Computed values

GeZr₂O₆ [C2] was studied in SevenNet-l3i5 (machine-learned potential) (remark: doubtful), where its cell volume per atom equals 23.1 A^3/atom.
Within GFN1-xTB (tight binding), GaAlP₂ [P3m1] (uniaxial [11̄00] strain of -1%) is found to have a cell volume per atom of 21.8 A^3/atom.
Cs₃La₃Si₂Br₄ [Cc] was studied in PET-OMat-S+D3(BJ) (machine-learned potential), where its cell volume per atom equals 39.8 A^3/atom.
fluorite-type nickel disilicide (uniaxial [001] strain of -1.5%) was studied in PET-OMAD-S (machine-learned potential), where its cell volume per atom equals 13.0 A^3/atom. Experimentally, unstrained NiSi2 (Fm-3m) has a volume of 13.17 Å³/atom (diffraction).
Al2InN3 [Immm] was studied in PET-OMAD-S (machine-learned potential), where its cell volume per atom equals 9.8 A^3/atom.
MoSSe [P3̄m1] (-3% isotropic strain within the (0001) plane) was studied in GFN1-xTB (tight binding) (remark: doubtful: it relaxed to a cell whose proportions differ from the given one's by over 8%), where its cell volume per atom equals 18.1 A^3/atom.
CuZnO₂ [R3m] was studied in DFT-PBEsol, where its cell volume per atom equals 11.5 A^3/atom.
Zn₂STe [R3m] was studied in DFT (LDA), where its cell volume per atom equals 22.9 A^3/atom.